Within PBE0, MnWO₄ in P2/c (spin-polarized, FM) is found to have a magnetic moment of 0.83 μB/atom. LaMnSi₂ in Cmcm was studied in AM05, where its magnetic moment equals 0.45 μB/atom. When it is measured, the net moment is 0.45 μB/atom (extrapolated to infinite field, at 4.2 K, by magnetic measurements, on a polycrystal). Y2Cr5Ga9 in I4/mmm was studied in GGA-PBE, where its magnetic moment equals 0.61 μB/atom. CdV₂Se₄ in Fd3̄m was studied in GGA-PBEsol, where its magnetic moment equals 0.57 μB/atom. EuHfO₂S in P4/mmm (lattice fixed to that of EuTiO₂S) was studied in GGA-PBEsol, where its magnetic moment equals 1.40 μB/atom. Fe₃Sn in Pm3̄m (lattice fixed to that of Fe₃Ga) was studied in LDA (VWN), where its magnetic moment equals 1.52 μB/atom. In experiments on unstrained Fe3Sn (P63/mmc), the saturation moment per atom is 1.7 μB (single crystal, 2 K, SQUID magnetometry). Within GGA-PBE, Fe₂Au₇Cu₁₉ in P4mm is found to have a magnetic moment of 0.22 μB/atom. Mn₅CrO₈ in P1 was studied in PBE+U, where its magnetic moment equals 0.07 μB/atom. Within GGA-PBE, Mn₂STe in Pm (uniaxial strain ε = +0.75% along [100]) is found to have a magnetic moment of 0.00 μB/atom. BaLa3Ni2O8 in Amm2 was studied in r²SCAN, where its magnetic moment equals 0.21 μB/atom. Within DFT-LDA, CdMnS2 in C2/m (+2% biaxial strain in the (001) plane) is found to have a magnetic moment of 0.00 μB/atom. BaSrV₂O₆ in P6̄m2 was studied in GGA-PBE, where its magnetic moment equals 0.04 μB/atom.